1. SnAl$_{2}$MgSb$_{4}$ (I$\bar{4}$), temperature: 300: r2SCAN+rVV10 r2SCAN Boltzmann-transport lattice thermal conductivity κ$_{l}$ along the best-conducting direction at 300 K 15.56 W/m·K, isotropic average of the lattice thermal conductivity tensor at 300 K without isotopic disorder (phonon Boltzmann equation, r2SCAN meta-GGA) 14.94 W/m·K, four-phonon (4ph) share of scattering among the phonons responsible for heat transport at 300 K from the Peierls–Boltzmann equation in r2SCAN 13.7 %, phonon mean free path at 50% cumulative lattice thermal conductivity at 300 K (BTE, r2SCAN) 439.9 nm, BTE-calculated LTC along the a axis at 300 K using r2SCAN 15.56 W/m·K, b-axis lattice thermal conductivity at 300 K from the Boltzmann transport equation with r2SCAN 15.56 W/m·K
2. DySi3O (P-3m1, trigonal), temperature: 300: r2SCAN+rVV10 r2SCAN Boltzmann-transport lattice thermal conductivity κ$_{l}$ along the best-conducting direction at 300 K 24.62 W/m·K, isotropic average of the lattice thermal conductivity tensor at 300 K without isotopic disorder (phonon Boltzmann equation, r2SCAN meta-GGA) 18.71 W/m·K, four-phonon (4ph) share of scattering among the phonons responsible for heat transport at 300 K from the Peierls–Boltzmann equation in r2SCAN 4.4 %, phonon mean free path at 50% cumulative lattice thermal conductivity at 300 K (BTE, r2SCAN) 44.9 nm, BTE-calculated LTC along the a axis at 300 K using r2SCAN 24.62 W/m·K, b-axis lattice thermal conductivity at 300 K from the Boltzmann transport equation with r2SCAN 24.62 W/m·K
3. Mg$_{3}$Sb$_{2}$ (I$\bar{4}$2d), temperature: 300: r2SCAN r2SCAN Boltzmann-transport lattice thermal conductivity κ$_{l}$ along the best-conducting direction at 300 K 4.40 W/m·K, isotropic average of the lattice thermal conductivity tensor at 300 K without isotopic disorder (phonon Boltzmann equation, r2SCAN meta-GGA) 4.25 W/m·K, four-phonon (4ph) share of scattering among the phonons responsible for heat transport at 300 K from the Peierls–Boltzmann equation in r2SCAN 8.5 %, phonon mean free path at 50% cumulative lattice thermal conductivity at 300 K (BTE, r2SCAN) 94.2 nm, BTE-calculated LTC along the a axis at 300 K using r2SCAN 4.40 W/m·K, b-axis lattice thermal conductivity at 300 K from the Boltzmann transport equation with r2SCAN 4.40 W/m·K [experimental value: Mg3Sb2 (P-3m1): thermal conductivity 1.55 W/(m K) (single crystal, in the basal plane, steady state below 300 K)]
4. zircon-type VYO$_{4}$, temperature: 300: r2SCAN r2SCAN Boltzmann-transport lattice thermal conductivity κ$_{l}$ along the best-conducting direction at 300 K 11.52 W/m·K, isotropic average of the lattice thermal conductivity tensor at 300 K without isotopic disorder (phonon Boltzmann equation, r2SCAN meta-GGA) 9.30 W/m·K, four-phonon (4ph) share of scattering among the phonons responsible for heat transport at 300 K from the Peierls–Boltzmann equation in r2SCAN 7.6 %, phonon mean free path at 50% cumulative lattice thermal conductivity at 300 K (BTE, r2SCAN) 23.1 nm, BTE-calculated LTC along the a axis at 300 K using r2SCAN 8.18 W/m·K, b-axis lattice thermal conductivity at 300 K from the Boltzmann transport equation with r2SCAN 8.18 W/m·K [experimental value: thermal conductivity 8.9 W/(m K) (in the basal plane, 295 K, quasi-one-dimensional flash method)]
5. antifluorite Mg$_{2}$Ge (Fm$\bar{3}$m), temperature: 300: r2SCAN r2SCAN Boltzmann-transport lattice thermal conductivity κ$_{l}$ along the best-conducting direction at 300 K 10.22 W/m·K, isotropic average of the lattice thermal conductivity tensor at 300 K without isotopic disorder (phonon Boltzmann equation, r2SCAN meta-GGA) 10.95 W/m·K, r2SCAN four-phonon scattering fraction for heat-carrying modes at 300 K 8 %, phonon mean free path at 50% cumulative lattice thermal conductivity at 300 K (BTE, r2SCAN) 14.6 nm, BTE-calculated LTC along the a axis at 300 K using r2SCAN 10.22 W/m·K, b-axis lattice thermal conductivity at 300 K from the Boltzmann transport equation with r2SCAN 10.22 W/m·K [experimental value: thermal conductivity 0.0628 W/(cm K)]
6. AlAgTe$_{2}$ (P$\bar{4}$m2), temperature: 300: r2SCAN+rVV10 r2SCAN Boltzmann-transport lattice thermal conductivity κ$_{l}$ along the best-conducting direction at 300 K 2.62 W/m·K, isotropic average of the lattice thermal conductivity tensor at 300 K without isotopic disorder (phonon Boltzmann equation, r2SCAN meta-GGA) 2.30 W/m·K, four-phonon (4ph) share of scattering among the phonons responsible for heat transport at 300 K from the Peierls–Boltzmann equation in r2SCAN 27.1 %, phonon mean free path at 50% cumulative lattice thermal conductivity at 300 K (BTE, r2SCAN) 13.9 nm, BTE-calculated LTC along the a axis at 300 K using r2SCAN 2.62 W/m·K, b-axis lattice thermal conductivity at 300 K from the Boltzmann transport equation with r2SCAN 2.62 W/m·K
7. MnGe$_{3}$O$_{8}$ (Immm), temperature: 300: r2SCAN (remark: without scattering by spins) r2SCAN Boltzmann-transport lattice thermal conductivity κ$_{l}$ along the best-conducting direction at 300 K 50.25 W/m·K, isotropic average of the lattice thermal conductivity tensor at 300 K without isotopic disorder (phonon Boltzmann equation, r2SCAN meta-GGA) 40.68 W/m·K, BTE-calculated LTC along the a axis at 300 K using r2SCAN 35.09 W/m·K, b-axis lattice thermal conductivity at 300 K from the Boltzmann transport equation with r2SCAN 31.84 W/m·K, κ$_{ph}$ ∥ c (300 K, BTE, r2SCAN) 50.25 W/m·K
8. beta-Sr$_{2}$SiO$_{4}$, temperature: 300: r2SCAN r2SCAN Boltzmann-transport lattice thermal conductivity κ$_{l}$ along the best-conducting direction at 300 K 2.30 W/m·K, isotropic average of the lattice thermal conductivity tensor at 300 K without isotopic disorder (phonon Boltzmann equation, r2SCAN meta-GGA) 1.83 W/m·K, four-phonon (4ph) share of scattering among the phonons responsible for heat transport at 300 K from the Peierls–Boltzmann equation in r2SCAN 11.0 %, phonon mean free path at 50% cumulative lattice thermal conductivity at 300 K (BTE, r2SCAN) 15.0 nm, BTE-calculated LTC along the a axis at 300 K using r2SCAN 1.63 W/m·K, b-axis lattice thermal conductivity at 300 K from the Boltzmann transport equation with r2SCAN 2.30 W/m·K